Calculated properties

[hybrid DFT (HSE06)] monoclinic Pb2SnGeTe4 (#8): calculated band gap = 0.77 eV
[DFT (r2SCAN)] monoclinic PbTi2GeW2O12 (#7): volume = 12.1 Å³/atom
[r²SCAN, quasi-harmonic to first order] tetragonal Ni3Sb (#139): mean linear thermal expansion at 300 K by r2SCAN = 13.4 10⁻⁶/K, mean linear thermal expansion from 300 to 1000 K by r2SCAN = 14.0 10⁻⁶/K, mean Grüneisen parameter at 300 K by r2SCAN = 2.26, thermal pressure coefficient at 300 K by r2SCAN = 7.11 MPa/K
[hybrid DFT (HSE06)] rhombohedral Lu3YC3 (#161): calculated least direct gap = 1.18 eV
[DFT (r2SCAN)] rhombohedral In3AlS6 (#146): density = 4.47 g/cm³, energy above competing phases = 46 meV/atom, cohesive energy = 3.70 eV/atom
[DFT (r2SCAN)] Sc4Si7 (P-6m2): volume = 16.9 Å³/atom
[DFT (r2SCAN)] Y2ZrN3 (P-3m1): density = 6.33 g/cm³, energy above competing phases = 6 meV/atom, cohesive energy = 6.69 eV/atom, states at Fermi level = 0.18 per eV per atom
[DFT (r2SCAN)] monoclinic MgSc2Hf2TiN6 (#12): shear modulus = 177 GPa, Young's modulus = 423 GPa
[DFT (r2SCAN)] La2BiO2 (Ibam), (211) surface: surface energy = 0.76 J/m2
[r²SCAN+rVV10] cubic La4BiSe3 (#221): width of the clear window above the lowest plasmon = 0.00 eV, width of the hyperbolic range of photon energy = 0.00 eV, chroma C* = 6, lightness L* = 55, redness a* = -4, yellowness b* = 4
[hybrid DFT (HSE06)] monoclinic CuHgInTe3 (#4): magnetic moment = 0.00 μB/atom
[DFT (r2SCAN)] hexagonal NaCd12In (#174): formation energy = -0.01 eV/atom
[r²SCAN+rVV10] tetragonal MnRhZr2Te2 (#115): volume = 19.7 Å³/atom
[hybrid DFT (HSE06)] 2H-barium nickelate: calculated least direct gap = 3.25 eV
[DFT (r2SCAN)] LuAuSi (F-43m): bulk modulus = 108 GPa
[DFT (r2SCAN)] LuScSbTe (Pmma): volume = 27.1 Å³/atom
[DD-r²SCANH with spin-orbit coupling] rhombohedral CdAl4P4S (#160): calculated band gap = 2.77 eV
[r²SCAN+rVV10] monoclinic tungsten diselenide (WSe2) (#12): bulk modulus = 50 GPa [observed: WSe2 (P63/mmc): bulk modulus = 72 GPa]
[HSE06+D3] rhombohedral SrAl2Bi2 (#166) (remark: without spin-orbit coupling): calculated band gap = 0.00 eV
[hybrid DFT (HSE06)] Be2GeO4 (I-42d): magnetic moment = 0.00 μB/atom
[r²SCAN+rVV10] monoclinic Cs4Te2Se3S(111) surface (#6): surface energy = 0.28 J/m2
[r²SCAN+rVV10] orthorhombic CsCuGeTe3 (#20): magnetic moment = 0.00 μB/atom
[r²SCAN+rVV10] LiScAu (Cmcm), (011) surface: work function = 3.32 eV
[DFT (r2SCAN)] YAlF6 (R-3), (01-12) surface: ionization potential = 8.92 eV
[G0W0 from r²SCAN, with spin-orbit coupling where it matters, averaged at 300 K, over all directions] Na4CdP2 (C2), start: r²SCAN, carriers: electrons: mean electron mass by G0W0 = 0.16 mₑ
[r²SCAN+rVV10] tetragonal GaAlSb2 (#115): formation energy = -0.22 eV/atom
[DFT (r2SCAN)] orthorhombic Tl2AgICl2 (#65): magnetic moment = 0.00 μB/atom
[G0W0 from r²SCAN] hexagonal SiB2 (#191): lifetime of electrons at 2 eV by G0W0 = 22.3 fs, inelastic mean free path of electrons at 2 eV by G0W0 = 25.0 nm, inelastic mean free path of electrons at 5 eV by G0W0 = 4.5 nm, lifetime of holes at 2 eV by G0W0 = 18.3 fs, inelastic mean free path of holes at 2 eV by G0W0 = 27.0 nm
[strained cells' stresses (r²SCAN)] Bi6TeO12 (R-3), temperature: 900, bands: hse06, carriers: electrons, doping: 19: longitudinal modulus, as AMSET was given it = 105 GPa
[DFT (r2SCAN)] monoclinic FePdAs (#11): density = 8.97 g/cm³, energy above competing phases = 51 meV/atom, cohesive energy = 4.07 eV/atom, states at Fermi level = 0.44 per eV per atom
[hybrid DFT (HSE06)] rhombohedral TiSnO3 (#160) (remark: without LO-TO splitting): highest zone-center phonon = 627 cm-1 [observed: TiSnO3 (R-3): highest zone-centre phonon = 706 cm⁻¹ (powder, 300 K, Raman)]
[hybrid DFT (HSE06)] ZnBe31O32 (P-43m): calculated band gap = 8.50 eV